Crystal & Space group & Case & measured & Theory & Remark & Result \\
\hline
AlTiTaN4 & #74 & - & - & r2SCAN & - & calculated Eg (direct) 0.40 eV \\
Fe2Ni2Ir & #11 & - & - & r2SCAN & the magnetic order is undecided & net magnetic moment μ 1.71 Bohr magnetons per atom \\
GaSn2Sb & #160 & - & - & r2SCAN+rVV10 & - & average volume per atom 31.8 A^3/atom \\
HfTiSe3 & #11 & - & - & r2SCAN+rVV10 & - & density 7.07 g cm⁻³; energy above the lowest-energy combination of other phases 29 meV per atom; E_coh 5.37 eV per atom; D(EF) 0.12 per eV per atom \\
AsF5 & #155 & - & - & r2SCAN+rVV10 & - & net magnetic moment μ 0.00 Bohr magnetons per atom \\
CrRu3Al2 & #164 & double counting: fixed, bands: r2scan, kelvin: 600 & - & r2SCAN+DMFT at 600 K with a fixed double counting, paramagnetic & - & Eg (DMFT, paramagnetic) 0.0 eV; mass enhancement m*/m from DFT+DMFT 1.27; DMFT-calculated electronic heat capacity coefficient per f.u. 8.8 mJ/(mol K²); largest long-lived local moment along one axis in paramagnetic DMFT 0.44 μ_B; largest instantaneous local magnetic moment along one axis from DMFT 1.90 μ_B \\
Fe2O3 & Ia-3 & - & ordered moment 3.65 μB (for Fe, 10 K, neutron powder diffraction); Fe2O3 (maghemite (γ)): saturation magnetisation 0.528 T & r2SCAN+U & - & maximum magnetic moment on an individual atom 3.97 μ_B; μ_0M_s 0.00 T; ferromagnetic stabilization energy relative to the lowest competing magnetic order -126 meV per magnetic atom \\
CoFeO3 & #148 & - & - & r2SCAN & - & bulk modulus K 226 GPa \\
CrV2O5 & #9 & - & - & r2SCAN+U & - & enthalpy of formation -2.47 eV per atom \\
Ga2GeO5 & #2 & - & - & r2SCAN & - & average volume per atom 10.6 A^3/atom \\
Lu5Cu3O12 & #7 & - & - & r2SCAN+U & - & rigidity modulus 66 GPa; tensile modulus 173 GPa \\
LaMo2O6 & #4 & - & - & r2SCAN+U & - & calculated Eg (direct) 1.58 eV \\
Mn5Be3Si7 & Fmm2 & - & - & r2SCAN & the magnetic order is undecided & maximum magnetic moment on an individual atom 0.70 μ_B; μ_0M_s 0.07 T; absolute spin polarisation at the Fermi level 93 %; ferromagnetic stabilization energy relative to the lowest competing magnetic order 8 meV per magnetic atom \\
Ba2GeSiP4 & #70 & - & - & r2SCAN & - & enthalpy of formation -0.72 eV per atom \\
ZnHfO3 & #7 & - & - & PET-MAD, harmonic, on a structure that the potential relaxed and DFT didn't & - & wavenumber of the lowest-lying q = 0 optical phonon computed with an ML potential (negative for an unstable mode) 27 1/cm; MLIP highest zone-center phonon frequency without the non-analytical correction 781 1/cm; phonon ω_min over cell-doubling q (ML potential, < 0 if imaginary) 12 1/cm; largest imaginary phonon frequency from a machine-learning potential (given as negative, 0 if none) 0 1/cm; highest phonon frequency from a machine-learned interatomic potential 781 1/cm; average phonon frequency from a machine-learning interatomic potential 348 1/cm \\
NaAgCuAuS2 & #9 & - & - & HSE06 & - & average volume per atom 20.9 A^3/atom \\